crystal & space group & case & experimental value & method & theoretical Eg [eV] \\
\hline
In5AsSb4 & Cm & - & - & LDA & 0.00 \\
FeSb2O6 & P42/mnm & - & - & HSE & 0.00 \\
ruthenium nickel silicide RuNiSi & - & (001)-oriented slab, ~10 Å thick, indexed on the ordered crystal's axes, outermost Ni replaced by Co & - & r²SCAN & 0.00 \\
monoclinic RuNi₄Al₅ intermetallic & C2/m & (110) slab, 7.7 Å slab & - & HSE12s & 0.00 \\
Cd2HgSSe2 & P3m1 & (11-20) surface, 4.3 Å film & - & HSE & 2.51 \\
(010)-oriented monoclinic lead hafnium oxide PbHfO₃ surface & P2₁/m & 5.1 Å slab & bulk PbHfO3 (perovskite, Pbam): band gap = 3.4 eV (optical measurement) & HSE & 4.41 \\
Pb2SnS3 & Pmmn & - & - & BLYP & 0.85 \\
monoclinic Ag₈In₃ intermetallic & C2/m & (110) slab, 7.4 Å slab & - & LDA & 0.00 \\